Calculated properties

1. Ca$_2$TiIr$_3$ (P6$_3$/mmc): PBEsol density of states within about 0.4 eV of the Fermi energy 0.692 states/eV per atom
2. BaZrNb$_2$O$_8$ (P$\bar{3}$m1): PBEsol (remark: doubtful) directionally averaged hole effective mass (harmonic mean) 2.994 m₀
3. YC$_3$O$_6$H$_3$ (R3m), neutral V$_\text{C}$, 26-atom host supercell: HISS calculated largest energy gap near the Fermi level 4.141 eV, calculated electronic gap between occupied and empty levels 4.141 eV, net magnetic moment of the simulation cell (spin only) 2 Bohr magnetons, largest local spin magnetic moment μ$_{spin}$ 1.286 Bohr magnetons
4. In2Sb3GaTe9 (Cm): r2SCAN+D3(BJ) density of states within about 0.4 eV of the Fermi energy 0.161 states/eV per atom
5. Ti5ZnGa2 (I4/mmm), (100) surface, 4.0 Å film: LDA calculated band-gap energy 0.00 eV
6. Ag$_4$PdSn (C2): PBEsol (remark: doubtful) energy relative to the composition-weighted average of Pd$_5$Sn and Ag$_5$Sn in their R32 forms -15.68 meV atom⁻¹
7. Y$_2$HfO$_5$ (Cmcm), (001) facet, film thickness 16.1 Å: r2SCAN electron affinity (EA) 0.93 eV
8. Mn2CoS2O4 (Cm): rVV10 net magnetization 0.56 μ_B/atom
9. CoAuIn3 (P3m1): PBEsol atomic volume 19.2 Å³ per atom
10. MgScNi (P4/mmm), (101) surface, 9.1 Å film: vdW-DF2 vacuum work function 3.84 eV
11. InGa4As4Sb (Cm), neutral As vacancy (site 4 of 4), 30-atom cell: r2SCAN+rVV10+SOC calculated electronic gap between occupied and empty levels 0.000 eV
12. Ni$_5$Ru$_3$Si$_{12}$ (C222): MACE-MPA-0 (machine-learned potential) atomic volume 13.1 Å³ per atom
13. ZnIr$_2$Se$_4$ (I4$_1$/amd), P$_\text{Se}$, substitution level 1/16: SevenNet-l3i5 (machine-learned potential) energy of substitution -0.34 eV
14. Y$_5$Co$_2$Si (Fmmm), La$_\text{Y}$ (5-fold site), substitution level 1/20: HSE06 density of states within about 0.4 eV of the Fermi energy 0.606 states/eV per atom
15. InAl$_3$PAs$_3$ (R3m), (11$\bar{2}$0) facet, film thickness 10.1 Å: r2SCAN+SOC (remark: doubtful: it includes the strain energy of another functional's geometry) surface energy γ 0.81 J/m²
16. Pt2Al3 (P-3m1), V substituting for Pt, 1 in 18: PBEsol density of states within about 0.4 eV of the Fermi energy 0.264 states/eV per atom, degree of spin polarisation around E$_F$ 3.89 %, net magnetic moment of the simulation cell (spin only) 2.935 Bohr magnetons, largest local spin magnetic moment μ$_{spin}$ 2.025 Bohr magnetons
17. Hf2NbGa, (110) film, about 7 Å thick: HSE06 calculated band-gap energy 0.00 eV
18. HfFe$_6$Sn$_6$ (P6/mmm), (10$\bar{1}$1) facet, film thickness 8.1 Å: PBEsol (remark: not the ground state) density of states within about 0.2 eV of the Fermi energy 0.893 states/eV per atom, degree of spin polarisation around E$_F$ -19.65 %, largest local spin magnetic moment μ$_{spin}$ 2.369 Bohr magnetons
19. Sr2Ta2O7 (Cmcm): HSE06 calculated largest energy gap near the Fermi level 4.503 eV, calculated electronic gap between occupied and empty levels 4.503 eV; vs measured: band gap 4.6 eV
20. BaSe$_2$S (P$\bar{4}$2$_1$m), (100) facet, film thickness 14.1 Å: r2SCAN surface energy γ 0.39 J/m²
21. TiPt$_2$Se$_3$Te$_3$ (P3m1): PBEsol+DMFT largest lasting magnetic moment of any d shell in the paramagnetic regime 0.420 Bohr magnetons, maximum instantaneous local moment of a d shell 1.509 Bohr magnetons
22. TlCuF$_3$ (I4/mcm): LDA calculated band-gap energy 0.00 eV
23. Rh$_2$CoAl$_4$ (P4/mmm), neutral Rh$_\text{Co}$, 28-atom host supercell: MS1 density of states within about 0.4 eV of the Fermi energy 0.395 states/eV per atom
24. Sr2Rh2Ga3 (C2/m), Ru substituting for Rh, 1 in 8: GAM (remark: doubtful: the cells may differ in a second way, such as a distortion that only some of them made, so their differences needn't come from the stated change) density of states within about 0.4 eV of the Fermi energy 0.471 states/eV per atom
25. β-molybdenum diboride, Hf$_\text{Mo}$, substitution level 1/8: r2SCAN+SOC density of states within about 0.4 eV of the Fermi energy 0.258 states/eV per atom
26. K1 Li2 Lu1 Sb2(11-20) slab (P-3m1, No. 164), 6.9 Å thin film: PBEsol surface energy γ 0.56 J/m²
27. ordered Mg$_{0.25}$Cd$_{0.75}$Te (Cm), (010) facet, film thickness 4.6 Å: PBEsol surface energy γ 0.24 J/m²
28. FePt2Ni (P4/mmm), Ag substituting for Ni, 1 in 8: PBEsol unit cell dimension a 3.826 Å, cell parameter along the c axis 3.661 Å, average distance from the dopant site to its 12 nearest neighbors 2.723 Å, relative change in mean atomic volume 1.486 %
29. NiCu$_2$Al$_2$, (010) slab, film thickness ca. 7 Å, Miller indices {001} in the underlying tetragonal lattice, Ga substitution at the outermost Al positions: HSE06 calculated band-gap energy 0.00 eV
30. WHfTeS3 (Cm): LDA density of states within about 0.4 eV of the Fermi energy 0.508 states/eV per atom
31. Ca3RhIn3Ge2 (P-62m), (10-10) surface, 19.0 Å film: r2SCAN vacuum work function 3.19 eV
32. Mg$_2$Y$_2$Cu (C2/c), neutral V$_\text{Y}$, 30-atom host supercell: HSE06 density of states within about 0.4 eV of the Fermi energy 0.643 states/eV per atom